First-principles data

BeTe (space group P42/mnm), +1% uniaxial strain along [110] by GGA-PBEsol -> lowest Γ-point phonon frequency excluding acoustic modes (imaginary reported as negative) 22.99 1/cm, relative permittivity ε<sub>r</sub> (electronic contribution, averaged over directions) 7.135, direction-averaged n(0) 2.671 [observed: unstrained BeTe (F-43m): electronic permittivity 6.9, refractive index 2.65 (at 589 nm)]
cubic InP (space group F-43m, #216), +2.4% uniaxial strain along [110], other dimensions held by r²SCAN -> mean nearest-neighbor separation 2.570 Å, shortest In–X distance (X in the first shell) 2.570 Å, maximum first-shell In–neighbour separation r<sub>max</sub> 2.587 Å
MgGeP2 (space group I-42d), -1% biaxial strain in the (100) plane by r²SCAN -> calculated smallest direct gap 1.662 eV [observed: unstrained MgGeP2 (sphalerite, F-43m): band gap 2.0 eV]
Na2AgRhCl6 (space group R3) by r²SCAN -> lowest Γ-point phonon frequency excluding acoustic modes (imaginary reported as negative) 40.64 1/cm
Cs2La2ZnCdSe6 (space group Amm2), on the lattice of Cs2La2ZnCdTe6 by HSE -> calculated band gap E<sub>g</sub> 2.83 eV
CdGaInO<sub>4</sub> (space group R3m, #160) by evGW0@r2SCAN -> calculated band gap E<sub>g</sub> 2.03 eV
GaLaF<sub>6</sub> (space group R-3, #148) by r²SCAN (remark: doubtful) -> calculated smallest direct gap 7.386 eV
Cd4 S1 Se1 Te2 (space group No. 160), (0001) in-plane biaxial strain of +1%, no out-of-plane cell relaxation by PET-MAD-S 1.6 (machine-learned potential) (remark: without LO-TO splitting) -> highest phonon wavenumber at q = 0 (without LO–TO splitting) 260 1/cm
Cr<sub>2</sub>MnSe<sub>4</sub> (space group P-1, #2) by r²SCAN (remark: doubtful) -> CBM effective mass 0.74 m₀
Zn<sub>2</sub>OS (space group I-42d, #122), -3.6% biaxial strain in the (100) plane by r²SCAN -> c 9.565 Å, mass density 4.992 g/cc, mean nearest-neighbor separation 2.063 Å, shortest S–X distance (X in the first shell) 2.297 Å, maximum first-shell S–neighbour separation r<sub>max</sub> 2.308 Å, lattice strain Δd/d<sub>0</sub> of the (100) planes 4.818 %
NiZr<sub>2</sub>Si<sub>2</sub> (space group P4/mbm, #127) by rSCAN -> formation energy from the elements -0.84 eV per atom
Al<sub>3</sub>Cu<sub>4</sub>W (space group P4/mmm, #123) by r2SCAN-L -> mean atomic volume 13.1 Å³/atom